PBE+U gives Eu4Cu3In8Ga8 (P4/mmm) a lattice constant a of 6.608 Å and a lattice constant c of 11.90 Å.

Experiment gives Y2Si2O7 (C2/m) a = 6.873, b = 8.97, c = 4.718 Å (298 K, on the paper's own axes). Experiment gives unstrained Y2Si2O7 (keiviite, monoclinic, thortveitite group, C2/m) a density of 4.05 g/cm³. DFT-PBE predicts that beta-yttrium disilicate (C2/m, monoclinic) (+0.5% uniaxial strain along [010]) has a lattice constant a of 6.911 Å, a lattice constant b of 9.110 Å, a lattice constant c of 4.771 Å, a density of 3.913 g/cm³, a mean distance to the nearest neighbour of 1.756 Å and a shortest distance from Y to its first shell of neighbours of 2.260 Å.

DFT-PBEsol predicts that Ru$_4$CoNiAl$_6$ (Cmmm, orthorhombic) (-1% biaxial strain in the (001) plane) has a lattice constant a of 4.074 Å, a lattice constant b of 12.23 Å, a lattice constant c of 6.043 Å, a density of 7.541 g/cm³, a mean distance to the nearest neighbour of 2.509 Å and a shortest distance from Ni to its first shell of neighbours of 2.537 Å.

In experiments on Cu2SnS3 (Cc), a = 6.653, b = 11.537, c = 6.665 Å (single crystal, single-crystal X-ray diffraction, on the paper's own axes). In experiments on unstrained Cu2SnS3 (monoclinic, Cc), the density is 4.708 g/cm³ (single crystal, X-ray density). DFT-PBEsol predicts that dicopper tin trisulfide (Cc, monoclinic) (-1.2% uniaxial strain along [010]) has a lattice constant a of 6.629 Å, a lattice constant b of 11.28 Å, a lattice constant c of 6.655 Å, a density of 4.859 g/cm³, a mean distance to the nearest neighbour of 2.291 Å and a shortest distance from Sn to its first shell of neighbours of 2.410 Å.